Simulation summary

Calculations on hexagonal MgZrTe2 (No. 194) (under 2 GPa) with PET-OMAD-S (machine-learned potential) yield a volume of 23.7 Å³/atom.

With DFT-HSE06, we obtain for orthorhombic ordered AgGe0.5Si0.5Te2 (No. 42) (+2% strain applied along the [001] axis) a volume of 31.2 Å³/atom.

Calculations on Hf5TiC2N4 (C2/m) (+1.5% biaxial strain in the (001) plane) with PET-MAD-S 1.6 (machine-learned potential) yield a volume of 11.9 Å³/atom.

When C10H18 (P21/c) is measured, the volume is 8.67 Å³/atom (150 K, diffraction). Calculations on C10H18 (P21/c) with PET-OMAD-S+D3(BJ) (machine-learned potential) yield a volume of 7.0 Å³/atom.

Experimentally, Cd0.5Hg0.5O (C2/m) has a volume of 15.04 Å³/atom (diffraction). With SevenNet-0 (machine-learned potential), we obtain for tetragonal ordered Cd0.5Hg0.5O (No. 122) a volume of 17.7 Å³/atom.

Calculations on monoclinic ordered ScZrSe1.5S1.5 (No. 6) with r2SCAN+SOC yield a volume of 23.2 Å³/atom.

Calculations on rhombohedral InGa4Al2Sb7 (No. 160) with DFT-PBEsol yield a volume of 29.6 Å³/atom.

With DFT-r2SCAN, we obtain for CuInSnSe4 (Imma) a volume of 24.2 Å³/atom.

With DFT-HSE06, we obtain for tetragonal Mg3NbAu4 (No. 123) ((001)-plane biaxial strain: +2%) a volume of 17.7 Å³/atom.

Experimentally, Tl2S (R3) has a volume of 28.71 Å³/atom (diffraction). With DFT-PBEsol, we obtain for Tl2S (C2/m) a volume of 28.3 Å³/atom.

As measured, C16H12N2O8PtS4 (P-1) at ambient pressure has a volume of 11.49 Å³/atom (173 K, diffraction). With HSE06+D3(BJ), we obtain for C16H12N2O8PtS4 (P-1) (at 8 GPa) a volume of 8.9 Å³/atom.

Calculations on monoclinic Zn6SSe2Te3 (No. 6) ((001)-plane biaxial strain: -1.5%) with DFT-PBEsol yield a volume of 24.0 Å³/atom.

With r2SCAN+D3(BJ), we obtain for hexagonal MoTaS2Se2 (No. 187) ((0001)-plane biaxial strain: -0.8%) a volume of 19.7 Å³/atom.

Calculations on orthorhombic Rh5NiAl6 (No. 65) with DFT-PBEsol yield a volume of 12.9 Å³/atom.

Calculations on LiNbIrAl (P4222) with DFT-r2SCAN yield a volume of 14.8 Å³/atom.

Measurements on unstrained C14H16Cl2N2O6 (P-1) find a volume of 9.91 Å³/atom (180 K, diffraction). With PET-MAD-S 1.6+D3(BJ) (machine-learned potential), we obtain for triclinic C14H16Cl2N2O6 (No. 2) ((100)-plane biaxial strain: -2.4%) a volume of 9.3 Å³/atom.